First-principles data

## NiSnO3 in R-3
GGA-PBE results
volume per atom: 11.5 Å³/atom

## C1 Sc3 Sn1 in Pm-3m
RPBE results
volume per atom: 19.2 Å³/atom

## Ga3 Hf3 In2 in P-6m2
PET-OMat-S (machine-learned potential) results
volume per atom: 20.8 Å³/atom

## cobalt monosilicide in F-43m
r²SCAN results
volume per atom: 16.1 Å³/atom

## O9 Pb3 Ti2 Zr1 in Pmm2
GGA-PBEsol results
volume per atom: 13.3 Å³/atom

## Cs4 F12 Hg1 Mn3 in R-3m
PBE+U results
volume per atom: 19.4 Å³/atom

## Al2 La1 O6 Y1 in I-42m
SevenNet-l3i5 (machine-learned potential) results
volume per atom: 10.8 Å³/atom

## BaSrAl7Ge in P4mm, +2% biaxial strain in the (001) plane
PET-OMat-S (machine-learned potential) results
volume per atom: 23.4 Å³/atom

## sphalerite-type cadmium telluride, P = 1 GPa
Stillinger-Weber (force field) results
volume per atom: 33.3 Å³/atom
lab value: CdTe (F-43m) at ambient pressure: volume 34.01 Å³/atom (diffraction)

## Bi1 K1 O2 in R-3m, P = 2.5 GPa
BLYP results
volume per atom: 18.0 Å³/atom
lab value: Bi1 K1 O2 (C2/c) at ambient pressure: volume 18.92 Å³/atom (diffraction)

## C1 N2 Ta6 in C2/m, under biaxial strain of -1.2% in the (001) plane
r²SCAN results
volume per atom: 13.4 Å³/atom

## Cd2 S3 Te2 Zn3 in R3m, under biaxial strain of +0.5% in the (11-20) plane
Stillinger-Weber (force field) results
volume per atom: 25.1 Å³/atom